formula	symmetry	case	method	atomic volume [Å³/atom]	expt.
Pt2ZrTeSe5	Cm	-	MACE-MPA-0 (machine-learned potential)	26.6	-
CeSi	Pnma	+0.8% uniaxial strain along [010]	PBEsol	22.3	unstrained CeSi (Pnma): volume = 24.42 Å³/atom (diffraction)
Nb2V2Cr6CoNi	P2/m	-	r²SCAN+rVV10	12.6	-
Al3AgP2Se2	#115	-	PBEsol	22.2	-
NiCo2Fe	#119	under biaxial strain of -0.8% in the (001) plane	r2SCAN	10.9	-
Ag6CaGe2	#123	under biaxial strain of +1% in the (001) plane	SOGGA	18.4	-
aluminium tantalate	#63	-	PBEsol	11.9	AlTaO4 (C2/m): volume = 11.73 Å³/atom (diffraction)
MnOBr	Pmmn	-	r²SCAN+rVV10	17.7	-